Q: What does PBEsol give for chalcopyrite magnesium silicon nitride (I4̄2d) (biaxial ε∥ = -2.4%, (001) plane)?
A: The calculated minimum vertical band gap is 3.663 eV.
Experimentally, MgSiN2 (Pna21) has a smallest direct gap of 6.35 eV (film, optical transmittance).

Q: What does r2SCAN give for Ta₄Fe₂NiPtSn₄ (I4̄)?
A: The formation enthalpy is -0.23 eV atom⁻¹.

Task: estimate the PET-MAD-S 1.6 (machine-learned potential) result for Li₅HCl₄ (I4/mmm).
Answer: lowest optical-branch frequency at the BZ center (negative for an imaginary mode) -230.0 1/cm

Q: What does PBEsol give for TiV₂MoO₆ (R3)?
A: The a-axis lattice constant is 4.815 Å, the lattice constant c is 14.78 Å, the density is 5.734 g/cm^3 and the mean distance to the closest neighbouring atom is 1.962 Å.

Task: estimate the PBEsol+DMFT result for SrAuNiBiSb (P4/nmm).
Answer: maximum long-time d-shell magnetic moment in the paramagnetic phase 0.069 μ_B, largest instantaneous d-shell magnetic moment 0.943 μ_B and mass enhancement m*/m 1.164

Task: estimate the PBEsol result for NaAgI6 (P-1) (+1.5% biaxial strain in the (001) plane, other dimensions held) (remark: doubtful).
Answer: hole eff. mass (directional harmonic avg.) 0.277 m_0

Q: What does PET-OMat-S (machine-learned potential) give for Sc₄Pt₂PdNi (R3̄m)?
A: The formation enthalpy is -0.97 eV atom⁻¹.

Task: estimate the r2SCAN+D3(BJ) result for ZrV₃S₅Te₃ (P3m1).
Answer: DOS near EF (about ±0.4 eV) 0.408 states/eV per atom, DOS spin polarization near EF 25.98 % and largest local spin magnetic moment μ_spin 1.258 μ_B

Q: What does r2SCAN give for InGa₅AsSb₅ (P3m1)?
A: The average volume per atom is 28.8 Å3/atom.

Task: estimate the vdW-DF2 result for ZrSnS₄ (P4̄m2) (under uniaxial strain of -2% in the [001] direction).
Answer: average volume per atom 25.6 Å3/atom

Q: What does r2SCAN give for YScN₂ (R3̄m)?
A: The a-axis lattice constant is 3.330 Å, the lattice constant c is 16.30 Å, the density is 5.149 g/cm^3 and the mean distance to the closest neighbouring atom is 2.333 Å.

Q: What does MACE-MPA-0 (machine-learned potential) give for MgYRh₂Sn₂ (P3̄m1)?
A: The formation enthalpy is -0.69 eV atom⁻¹.